Compound & Symmetry & System & Method & Result & experiment \\
\hline
anti-rutile dititanium nitride & - & (001) in-plane biaxial strain of +1%, no out-of-plane cell relaxation & PBE & density of states N(E) averaged over approximately E_F ± 0.2 eV 0.505 states/eV per atom; energy relative to the unstrained structure 3.546 meV atom⁻¹; direction-averaged in-plane stress σ_ip (positive for tension) 4.637 GPa & - \\
RuCoNiSi6 & P3m1 & -0.75% biaxial strain in the (0001) plane & PBE & unit cell dimension a 3.810 Å; cell length c 9.784 Å; density ρ 5.229 g/cm^3; avg. NN distance r_NN 2.329 Å; minimum first-shell distance around Ru 2.403 Å; largest Ru–ligand distance in the first coordination shell 2.540 Å & - \\
CeLi2P2 & P4/nmm & - & PBEsol & density ρ 4.348 g/cm^3; avg. NN distance r_NN 2.496 Å; unit cell dimension a 4.111 Å; cell length c 9.757 Å; mean first-shell distance at the Li site 2.418 Å & CeLi2P2 (hexagonal, P-3m1): density 3.45 g/cm³ (X-ray density, X-ray diffraction) \\
hcp Ag & P63/mmc & - & PBEsol & volume per atom 16.7 Å^3/atom & volume 17.81 Å³/atom (diffraction) \\
AlBN2 & Pmc21 & under uniaxial strain of +3% in the [100] direction, other dimensions fixed & r2SCAN & computed E_g 4.92 eV & - \\
KLiTa2O6 & R3 & - & LDA & computed E_g 2.58 eV & - \\
SnMoS4 & P-6m2 & - & PBE+D3(BJ) & volume per atom 19.4 Å^3/atom & - \\
Ge5STe4 & I4/mmm & pressurized to 2 GPa & PBE & change in cell volume -3.764 % & - \\